DFT results

According to PET-OMAD-S (machine-learned potential), Rb2InCuCl6 (space group Fm-3m) (-1.2% biaxial strain in the (001) plane) has an energy difference ΔE with respect to the unstrained lattice of 1.023 meV atom⁻¹ and a mean biaxial stress (tension positive) of -0.611 GPa. At the MACE-MPA-0 (machine-learned potential) level, WSc$_{2}$N$_{2}$O$_{2}$ (space group P-6m2) (remark: without LO-TO splitting) shows a highest Γ-point phonon frequency of 598 cm-1. According to DFT-PBE, NaMgF3 (space group Pm-3m) (remark: doubtful: it includes the strain energy of another functional's geometry) has a ΔE$_{f}$ of -3.17 eV per atom. In the lab, NaMgF3 (Pnma) shows a formation enthalpy of -1716 kJ/mol (298 K). According to DFT-PBE, Mn3GaN (space group Pm-3m) has a DOS within ~0.2 eV of E$_{F}$ of 0.725 states/eV per atom, a spin polarization near the Fermi level of -29.76 % and a largest local spin magnetic moment μ$_{spin}$ of 1.035 Bohr magnetons. As measured, Mn3GaN (Pm-3m) has an ordered moment of 2.34 μB (cubic, for Mn, 4.2 K). According to vdW-DF-cx, Cs2FBr (space group R-3m) (on the lattice of Cs2FCl) has a lowest optical phonon frequency at Γ (imaginary shown as negative) of 60.99 cm-1. At the DFT (LDA) level, a sheet of Al2InGaTeSe3 (+2% biaxial strain in its plane) shows a mean nearest-neighbour (NN) spacing of 2.487 Å, a vertical height h between the lowest and highest atoms of 5.036 Å, a minimum first-shell distance around Ga of 2.489 Å and a d$_{max}$ from Ga to its first coordination shell of 2.653 Å. At the rev-vdW-DF2 level, Ti$_{3}$ZrO$_{8}$ (space group P-4m2) (-2.4% equibiaxial strain in (110)) (remark: doubtful) shows a m$_{h}$* (harmonic average over directions) of 1.842 m₀. According to revPBE, α-Cr (remark: doubtful) has a cell volume per atom of 11.7 Å³/atom. Measurements on it find a volume of 11.99 Å³/atom (diffraction).